DFT results

Crystal	Space group	Theory	Result	experimental value
Heusler Fe<sub>2</sub>MnSi	-	optB86b-vdW	volume 10.7 Å³ per atom	volume 10.92 Å³/atom (diffraction)
orthoferrite YbFeO<sub>3</sub>	Pnma	r2SCAN+U	net moment 0.20 μB per atom	saturation moment per atom 0.009 μB (orthoferrite, in a saturating field, weak ferromagnetic moment of canted antiferromagnet)
Na<sub>2</sub>SiO<sub>3</sub>	Cmc2<sub>1</sub>	BLYP	volume 13.5 Å³ per atom	volume 12.58 Å³/atom (diffraction)
alpha-Ti<sub>3</sub>SiC<sub>2</sub>	-	vdW-DF3-opt2	elastic constant C33 360 GPa; elastic constant C44 157 GPa; elastic constant C66 141 GPa	-
YAlO<sub>3</sub> perovskite	-	BLYP	calculated least direct gap 5.71 eV	-
FeB-type MnB	Pnma	vdW-DF2	energy of formation -0.33 eV per atom	formation enthalpy -0.39 eV/atom (orthorhombic, 298.15 K)
fluorite CdF<sub>2</sub>	-	revTPSS	calculated band gap 3.18 eV	band gap 8.0 eV (approximate)
jadarite NaLiHSiB<sub>3</sub>O<sub>8</sub>	-	HSEsol	bulk modulus 57 GPa	-
Bi<sub>6</sub>Cu<sub>3</sub>S<sub>10</sub>I	Pnma	PBE	lattice constant a 17.718 Å; lattice constant c 27.633 Å	a = 17.476, b = 4.008, c = 27.391 Å (296 K, diffraction, on the paper's own axes)
MnP-type IrSi	Pnma	r2SCAN	calculated band gap 0.00 eV	-
L21 Cu<sub>2</sub>MnAl	-	RPBE	volume 13.5 Å³ per atom	volume 13.17 Å³/atom (diffraction)
Li2SO4·H2O	P21	PBE+D3	static permittivity 5.7	static permittivity 5.6 (298 K, component eps11)